Computed values

SrGeIrO6 (No. 149) by r2SCAN → V/N 13.4 Å³/atom
GeNF (No. 45) by r2SCAN+rVV10 → V/N 13.0 Å³/atom
Ba2Hf3O8 (Cmmm) by r2SCANh → V/N 14.2 Å³/atom
antifluorite Rb2Se by PBE → V/N 44.6 Å³/atom; vs experiment: volume = 42.97 Å³/atom (diffraction)
Ba4PbBi3O12 (No. 83) by r2SCAN → V/N 16.4 Å³/atom
SrZn2Sn2 (No. 129) by r2SCAN → V/N 24.4 Å³/atom
CrB2 (No. 194) by r2SCAN → V/N 8.1 Å³/atom; vs experiment: CrB2 (P6/mmm): volume = 7.82 Å³/atom (diffraction)
CuMn4AsTe3 (No. 17) by r2SCAN+rVV10 → V/N 24.4 Å³/atom
Lu2IrO6 (No. 149) by r2SCAN → V/N 12.8 Å³/atom
Zr5OsC3 (No. 129) by r2SCAN → V/N 15.4 Å³/atom
Ba2BiScO6 (No. 225) by r2SCAN+rVV10 → V/N 14.6 Å³/atom
ZrHg (No. 123) by r2SCAN → V/N 21.4 Å³/atom; vs experiment: volume = 20.65 Å³/atom (diffraction)
GeVF6 (R-3) by r2SCAN+U → V/N 12.2 Å³/atom
Na2PuF6 (No. 147) by r2SCAN → V/N 12.6 Å³/atom
AgF3 (No. 15) by r2SCAN → V/N 14.3 Å³/atom
CuAl2-type Ta2Ni by PBE → V/N 15.7 Å³/atom; vs experiment: volume = 15.69 Å³/atom (diffraction)